Simulation summary

WMoTe4 [Cm], nanosheet, 1-layer by MACE-MPA-0 (machine-learned potential) (remark: doubtful: it includes the strain energy of another functional's geometry) => energy of formation -0.20 eV/atom
BIn3Sb2As2 [Amm2] by DFT-PBEsol => energy of formation 0.16 eV/atom
TaNbTe5Se3 [P1] by DFT-PBEsol => energy of formation -0.39 eV/atom
NaLiH4N2 [Fdd2] by PBEsol+D3(BJ) (remark: doubtful: it includes the strain energy of another functional's geometry) => energy of formation -0.50 eV/atom
In4Ga2TeSe5 [Cm] by PBE+D4 (remark: doubtful: it includes the strain energy of another functional's geometry) => energy of formation -0.43 eV/atom
ScInGeSiO7 [P1] by DFT-PBE (remark: doubtful: it includes the strain energy of another functional's geometry) => energy of formation -2.38 eV/atom
AgInSn [Amm2] by DFT-PBE (remark: doubtful: it includes the strain energy of another functional's geometry) => energy of formation 0.06 eV/atom
CdZnBr4 [C2/m], sheet, 1 layer by PET-OMAD-S+D3(BJ) (machine-learned potential) => energy of formation -0.97 eV/atom
B4P3N [Cm] by DFT (LDA) => energy of formation -0.36 eV/atom
cubic InN by PET-OMAD-S (machine-learned potential) => energy of formation -0.01 eV/atom; vs lab value: InN (P63mc): formation enthalpy = -4.8 kcal/mol (298 K)
AgAuCu2In8 [P422] by r²SCAN+rVV10 (remark: doubtful: it includes the strain energy of another functional's geometry) => energy of formation -0.07 eV/atom
Fe3Ni4 [C2/m] by SevenNet-0 (machine-learned potential) => energy of formation -0.01 eV/atom
rock-salt HfC by DFT-PBE => energy of formation -0.99 eV/atom; vs lab value: formation enthalpy = -219 kJ/mol (NaCl type)
AlIn2Ga3P6 [Cm] by DFT-PBE (remark: doubtful: it includes the strain energy of another functional's geometry) => energy of formation -0.37 eV/atom
WMoC [P3m1] by PET-OMAD-S (machine-learned potential) => energy of formation -0.08 eV/atom
RhGe [Pnma] by AM05 (remark: doubtful: it includes the strain energy of another functional's geometry) => energy of formation -0.52 eV/atom; vs lab value: formation enthalpy = -110 kJ/mol (by direct synthesis calorimetry)
Cd2SeTe [P3m1] by DFT (r2SCAN) (remark: doubtful: it includes the strain energy of another functional's geometry) => energy of formation -0.63 eV/atom
SrCaSn2O6 [Fm-3m] by revPBE => energy of formation -1.95 eV/atom
tetragonal ZrAl3 by SevenNet-l3i5 (machine-learned potential) => energy of formation -0.50 eV/atom; vs lab value: formation enthalpy = -196 kJ/mol (Knudsen effusion)
W2GeSi3 [Amm2] by DFT-PBEsol => energy of formation -0.32 eV/atom
Ge2AsP, sheet by revPBE => energy of formation -0.03 eV/atom
SiGe5N8 [R-3m] by PET-OMat-S+D3(BJ) (machine-learned potential) => energy of formation -0.32 eV/atom
TiMo2 [P2_1/m] by PET-OMat-S (machine-learned potential) => energy of formation -0.08 eV/atom
SnSi2O6 [C2/c] by DFT-PBE => energy of formation -2.36 eV/atom